DFT results

With PBEsol, we obtain for ordered Ta₀.₅Nb₀.₅Si₀.₇₅Ge₀.₂₅ (#6) (biaxially strained by -0.75% in the (001) plane) a distance from Ta to its farthest first-shell neighbor of 3.204 Å and a strain perpendicular to the (001) plane of 0.885 %.
Calculations on ScYN₂ (#74) with PET-OMat-S (machine-learned potential) yield a compression modulus of 170 GPa.
With PBEsol, we obtain for Zr₃Nb₂O₁₀ (#166) (under 2 GPa pressure) (remark: doubtful) a density of states N(E) averaged over approximately E_F ± 0.4 eV of 0.496 states/eV per atom.
With PBEsol, we obtain for HgNaAs (#129) (remark: without LO-TO splitting) a maximum zone-center phonon frequency (no LO-TO splitting) of 176 cm-1.
Calculations on W2MoCo (Fm-3m) (+1.6% uniaxial strain along [111]) with PBEsol yield a net spin moment of 0.36 Bohr magnetons per atom.
With vdW-DF2, we obtain for TlI-type SnS an atomic volume of 29.7 Å^3/atom. In the lab, SnS (Pnma) shows a volume of 24.54 Å³/atom (diffraction).
Calculations on AgPdNa₂F₆ (#225) with vdW-DF-cx yield an enthalpy of formation of -1.92 eV atom⁻¹.
With r²SCAN, we obtain for AlInO₃ (#8) (biaxially strained by -3% in the (001) plane) a theoretical minimum direct band gap of 2.593 eV.
Calculations on TiSiO₄ (#65) with PBE+U yield a theoretical bandgap energy of 1.35 eV.
Calculations on AgRbO (#139) (biaxially strained by -1.5% in the (001) plane) with r²SCAN yield a theoretical bandgap energy of 1.89 eV.
Calculations on ordered W₀.₅Mo₀.₅S₀.₇₅Se₁.₂₅ (#156) (biaxially strained by -0.8% in the (0001) plane) with HSE06@PBE yield a theoretical bandgap energy of 1.03 eV.
With r²SCAN, we obtain for Nb₃Hf₂N₅ (#166) (remark: doubtful: it includes the strain energy of another functional's geometry) an enthalpy of formation of -1.39 eV atom⁻¹.
With LDA, we obtain for MgIn2HfO6 (P-3m1) an electron effective mass of 0.30 m_e.
With r²SCAN, we obtain for NbNaS₃ (#161) (remark: without LO-TO splitting) a maximum zone-center phonon frequency (no LO-TO splitting) of 463 cm-1.
With LDA, we obtain for wurtzite GaAs an arithmetic mean of the Voigt and Reuss shear moduli of 45.05 GPa, an E_Hill of 112.5 GPa, a stiffness matrix element C11 of 140.8 GPa, a stiffness matrix element C12 of 49.10 GPa and a stiffness matrix element C13 of 31.45 GPa. In the lab, GaAs (F-43m) shows a shear modulus of 46.6 GPa and a Young's modulus of 116 GPa.
Calculations on Cr₇Ti₃Si₆ (#189) with PBE yield a max. atomic spin moment m_s of 1.750 μ_B.